Calculated properties

| Crystal | Symmetry | experiment | Functional | Result |
|---|---|---|---|---|
| BiBO3 (bismuth orthoborate) | P2_1/c, no. 14 | - | r2SCAN shifted to the HSE06 gap with spin–orbit coupling | refractive index at 589 nm (at 53° from a) 2.09; refractive index at 589 nm (along b) 2.13; refractive index at 589 nm (at 34° from c) 2.18 |
| Ra4Mn3AmO12 | R-3m | - | r2SCAN+U shifted to the HSE06 gap | refractive index at 589 nm (across c) 2.31; refractive index at 589 nm (along c) 2.41 |
| BaCu2SnSe4 (BCTSe) | I222, no. 23 | - | r2SCAN+rVV10 shifted to the HSE06 gap | refractive index at 589 nm (along a) 3.19; refractive index at 589 nm (along b) 2.89; refractive index at 589 nm (along c) 2.86 |
| Li2BeTiO4 | I-4, no. 82 | - | r2SCAN shifted to the HSE06 gap | refractive index at 589 nm (across c) 1.83; refractive index at 589 nm (along c) 1.87 |
| Fr2TlVF6 | R-3m, no. 166 | - | r2SCAN+U shifted to the HSE06 gap | refractive index at 589 nm (across c) 1.66; refractive index at 589 nm (along c) 1.65 |
| RbBaPuO4 | I4mm, no. 107 | - | r2SCAN shifted to the HSE06 gap | refractive index at 589 nm (across c) 1.97; refractive index at 589 nm (along c) 2.05 |
| K2NaZn2H5C4O14 | P21/c | - | r2SCAN+rVV10 shifted to the HSE06 gap | refractive index at 589 nm (along b) 1.52; refractive index at 589 nm (perpendicular to the ab plane) 1.64; refractive index at 589 nm (along a) 1.65 |
| ordered In0.5Al0.5P | I-42d, no. 122 | In0.5Al0.5P (alloy, F-43m): refractive index 2.9251 (film, at 1735.21 nm, spectroscopic ellipsometry at 1.735 µm) | r2SCAN shifted to the HSE06 gap | refractive index at 589 nm (across c) 3.13; refractive index at 589 nm (along c) 3.08 |
| DyHoGeCl2 | P3m1 | - | r2SCAN+rVV10 shifted to the HSE06 gap | refractive index at 589 nm (across c) 2.12; refractive index at 589 nm (along c) 3.15 |
| CsLaTe2 | R-3m, no. 166 | - | r2SCAN+rVV10 shifted to the HSE06 gap | refractive index at 589 nm (across c) 2.72; refractive index at 589 nm (along c) 2.53 |
| BaMg2Si2O7 | C2/c | - | r2SCAN shifted to the HSE06 gap | refractive index at 589 nm (at 10° from a) 1.64; refractive index at 589 nm (along b) 1.65; refractive index at 589 nm (at 10° from c) 1.66 |
| BaAlH5 | Pna2_1, no. 33 | - | r2SCAN shifted to the HSE06 gap | refractive index at 589 nm (along a) 2.10; refractive index at 589 nm (along b) 2.11; refractive index at 589 nm (along c) 2.11 |
| LiTlMnCl4 | P21/m | - | r2SCAN+U+rVV10 shifted to the HSE06 gap | refractive index at 589 nm (along b) 1.90; refractive index at 589 nm (at 9° from a) 1.90; refractive index at 589 nm (nearly perpendicular to the ab plane) 1.97 |
| C6H6BrNO2 | P2_1/c, no. 14 | - | r2SCAN+rVV10 shifted to the HSE06 gap | refractive index at 589 nm (nearly perpendicular to the bc plane) 1.58; refractive index at 589 nm (along b) 1.92; refractive index at 589 nm (at 8° from c) 1.97 |
| CdCoBr4 | C222_1, no. 20 | - | r2SCAN+U+rVV10 shifted to the HSE06 gap | refractive index at 589 nm (along a) 1.92; refractive index at 589 nm (along b) 1.95; refractive index at 589 nm (along c) 1.99 |
| ZnFe2Cl8 | C2/m, no. 12 | - | r2SCAN+U+rVV10 shifted to the HSE06 gap | refractive index at 589 nm (along b) 1.84; refractive index at 589 nm (along c) 1.97; refractive index at 589 nm (perpendicular to the bc plane) 2.02 |
| Ca3RhO6 | R-3 | - | r2SCAN shifted to the HSE06 gap | refractive index at 589 nm (across c) 3.36; refractive index at 589 nm (along c) 3.15 |
| Ca2DyUO6 | R3, no. 146 | - | r2SCAN+U shifted to the HSE06 gap | refractive index at 589 nm (across c) 1.97; refractive index at 589 nm (along c) 1.95 |
| CrSn2F6 | P-1, no. 2 | - | r2SCAN+U+rVV10 shifted to the HSE06 gap | refractive index at 589 nm (at 36° from a) 1.78; refractive index at 589 nm (at 44° from c) 1.79; refractive index at 589 nm (at 31° from b) 1.94 |
| SrAsSe3 | P2_1/c, no. 14 | - | r2SCAN+rVV10 shifted to the HSE06 gap | refractive index at 589 nm (at 21° from a) 2.88; refractive index at 589 nm (along b) 2.94; refractive index at 589 nm (at 56° from c) 3.06 |
| betaI-lithium cobalt orthosilicate | - | - | r2SCAN+U shifted to the HSE06 gap | refractive index at 589 nm (along a) 1.71; refractive index at 589 nm (along b) 1.69; refractive index at 589 nm (along c) 1.71 |
| Bi2GeO5 | Pnma, no. 62 | - | r2SCAN shifted to the HSE06 gap with spin–orbit coupling | refractive index at 589 nm (along a) 2.27; refractive index at 589 nm (along b) 2.38; refractive index at 589 nm (along c) 2.24 |
| NaLuCr2O8 | I-4m2, no. 119 | - | r2SCAN shifted to the HSE06 gap | refractive index at 589 nm (across c) 2.20; refractive index at 589 nm (along c) 2.32 |
| Li7N2At | R3m | - | r2SCAN shifted to the HSE06 gap | refractive index at 589 nm (across c) 2.35; refractive index at 589 nm (along c) 2.39 |